Calculated properties

With DFT-r2SCAN, we obtain for ClGdO$_3$Se [Pnma] a volume of 19 Å³ per atom.

With r2SCAN+rVV10, we obtain for Cu$_2$PdTe$_6$ [P2$_1$/c] a volume of 28 Å³ per atom.

Calculations on Fe$_7$Ti [Im-3m] with DFT-r2SCAN yield a volume of 12 Å³ per atom.

Calculations on V2TeSe3 [Pm] with r2SCAN+rVV10 yield a volume of 22 Å³ per atom.

Calculations on wurtzite AlN [P63mc] with DFT-r2SCAN yield a volume of 10 Å³ per atom. Experiment gives it a volume of 10.43 Å³/atom (diffraction).

Calculations on AlBrCa$_2$O$_3$ [P4/nmm] with DFT-HSE06 yield a volume of 16 Å³ per atom.

With DFT-r2SCAN, we obtain for LiCN [Pnma] a volume of 18 Å³ per atom. When it is measured, the volume is 17.69 Å³/atom (diffraction).

Calculations on I$_4$NbOTl [C2] with r2SCAN+rVV10 yield a volume of 32 Å³ per atom.